1. Ti3Mo3Al2C4 [P3m1]: GGA-PBE lattice parameter a 3.024 Å, lattice constant c 18.66 Å
2. Mo (molybdenum), Re substitutional ($\mathrm{Re_{Mo}}$), 6.25% Re-doped: GGA-PBE lattice parameter a 3.158 Å, ⟨d$_{NN}$⟩ (dopant site, 8-fold coordination) 2.736 Å, atomic volume change ΔΩ/Ω$_0$ -0.440 %
3. NbWS3Se [P3m1], P substituting for S (site 2 of 3), 1 in 12: PBE+D3(BJ) lattice parameter a 3.272 Å, lattice constant c 12.01 Å, ⟨d$_{NN}$⟩ (dopant site, 3-fold coordination) 2.413 Å, atomic volume change ΔΩ/Ω$_0$ -0.292 %
4. MoVS$_4$ [#164]: PBE+D3(BJ) lattice parameter a 3.143 Å, lattice constant c 23.64 Å
5. orthorhombic palladium monogermanide: GGA-PBEsol lattice parameter a 5.774 Å, length of lattice vector b 3.522 Å, lattice constant c 6.227 Å [measured: a = 5.782, b = 3.481, c = 6.259 Å (diffraction, on the paper's own axes)]
6. ZnAl$_2$SnO$_6$ [#164], In substituting for Al ($\mathrm{In_{Al}}$), 1 of 8 replaced: GGA-PBEsol lattice parameter a 3.132 Å, ⟨d$_{NN}$⟩ (dopant site, 4-fold coordination) 2.054 Å, atomic volume change ΔΩ/Ω$_0$ 0.932 %
7. CdZnO2 [P3m1], Ga substituting for Cd (site 1 of 3), 1 in 9: GGA-PBE lattice parameter a 3.440 Å, lattice constant c 16.82 Å, ⟨d$_{NN}$⟩ (dopant site, 4-fold coordination) 1.892 Å, atomic volume change ΔΩ/Ω$_0$ -1.855 %
8. ordered WS$_{1.25}$Se$_{0.75}$ [#156]: PBE+D3(BJ) lattice parameter a 3.199 Å, lattice constant c 24.76 Å
9. ordered Cd$_{0.5}$Hg$_{0.5}$S [#156]: GGA-PBEsol lattice parameter a 4.146 Å, lattice constant c 6.746 Å, ρ 6.235 g cm⁻³, average distance from each atom to its closest neighbor 2.530 Å, min. internuclear distance 2.523 Å
10. CuAu-ordered In$_{0.5}$Ga$_{0.5}$P, Pb substituting for In ($\mathrm{Pb_{In}}$), 1 of 8 replaced: GGA-PBE lattice parameter a 4.053 Å, lattice constant c 5.804 Å, ⟨d$_{NN}$⟩ (dopant site, 4-fold coordination) 2.693 Å, atomic volume change ΔΩ/Ω$_0$ 1.558 %
11. Tl3AsSe4 [I-43m]: GGA-PBE lattice parameter a 7.997 Å, ρ 6.518 g cm⁻³, average distance from each atom to its closest neighbor 2.707 Å, average distance between As and its 4 nearest neighbours 2.373 Å
12. ordered Ga$_{0.8}$Al$_{0.2}$P [#160]: LDA lattice parameter a 3.823 Å, lattice constant c 46.80 Å
13. CoNiCuAl3 [C2], Ge substituting for Ni, 1 in 4: GGA-PBEsol lattice parameter a 4.102 Å, length of lattice vector b 12.32 Å, lattice constant c 2.910 Å, ⟨d$_{NN}$⟩ (dopant site, 8-fold coordination) 2.632 Å, atomic volume change ΔΩ/Ω$_0$ 2.747 %
14. CaF2-type cobalt disilicide: GGA-PBE lattice parameter a 5.372 Å [measured: a = 5.356 Å (CaF2 structure, 298 K)]
15. Sb (antimony) [#12], Sn substitutional ($\mathrm{Sn_{Sb}}$), 3.12% Sn-doped, under -1% (10$\bar{1}$0) epitaxial strain: GGA-PBE lattice parameter a 7.606 Å, length of lattice vector b 4.335 Å, lattice constant c 4.572 Å, ⟨d$_{NN}$⟩ (dopant site, 3-fold coordination) 2.972 Å, atomic volume change ΔΩ/Ω$_0$ -0.518 %
16. Sn3Si8Ge [P31m]: r²SCAN lattice parameter a 6.996 Å, lattice constant c 6.708 Å
17. Pt$_2$Al$_3$ [#164]: GGA-PBE lattice parameter a 4.243 Å, lattice constant c 5.244 Å, ρ 9.569 g cm⁻³, average distance from each atom to its closest neighbor 2.535 Å, min. internuclear distance 2.518 Å [measured: a = 4.209 Å (hexagonal); Pt2Al3 (phase not stated): density = 9.862 g/cm³ (phase stable below 1794 K, X-ray)]
18. NiFe [#166]: GGA-PBEsol lattice parameter a 2.472 Å, lattice constant c 12.21 Å, ρ 8.832 g cm⁻³, average distance from each atom to its closest neighbor 2.472 Å, min. internuclear distance 2.472 Å [measured: NiFe (tetrataenite, P4/mmm): density = 8.275 g/cm³ (calculated from cell)]
19. ordered Si$_{0.75}$Ge$_{0.25}$O$_2$ [#65]: r²SCAN lattice parameter a 5.968 Å, length of lattice vector b 6.021 Å, lattice constant c 5.454 Å
20. SrSnP, (001) slab, approximately 9 Å thick, indexed in the unit cell of the ordered structure: GGA-PBEsol lattice parameter a 4.319 Å, average distance from each atom to its closest neighbor 2.620 Å, height difference Δz between the highest and lowest atoms 7.794 Å
21. HfSiC$_2$ [#160]: GGA-PBEsol lattice parameter a 3.281 Å, lattice constant c 16.68 Å
22. TaMoS$_2$Se$_2$ [#160], P substituting for Se ($\mathrm{P_{Se}}$) (next to 3 Mo), 1 of 8 replaced: PBE+D3(BJ) lattice parameter a 3.293 Å, lattice constant c 35.87 Å, ⟨d$_{NN}$⟩ (dopant site, 3-fold coordination) 2.441 Å, atomic volume change ΔΩ/Ω$_0$ -1.279 %
23. CdZnW$_2$O$_8$ [#3]: GGA-PBEsol lattice parameter a 4.838 Å, length of lattice vector b 5.843 Å, lattice constant c 5.004 Å, ρ 7.907 g cm⁻³, average distance from each atom to its closest neighbor 1.895 Å, conventional unit-cell parameter β 91.02 °
24. TlTi$_5$Se$_8$ [#12]: GGA-PBE lattice parameter a 18.91 Å, length of lattice vector b 3.575 Å, lattice constant c 9.237 Å [measured: a = 18.773, b = 3.583, c = 9.107 Å (diffraction, on the paper's own axes)]